Crystal & Space group & Case & Theory & Remark & Ionisation energy [eV] & experimental value \\
\hline
(1 1 0)-oriented zinc-blende GaP surface & F$\bar{4}$3m, No. 216 & 3.8 Å film & PBE+D3(BJ) & - & 5.58 & ionisation energy 5.95 eV ((110) face) \\
Ga2S3 & R-3 & (11-20) surface, 12.4 Å film & GGA-PBE & doubtful: the cells may differ in a second way, such as a distortion that only some of them made, so their differences needn't come from the stated change & 6.37 & - \\
(11$\bar{2}$0)-oriented GaAlPSb surface & R3m, No. 160 & 8.3 Å film & GGA-PBE & - & 5.01 & - \\
chalcopyrite MgSiN2 & I-42d & (110) surface, 8.2 Å film & HSE06@PBE & - & 6.22 & - \\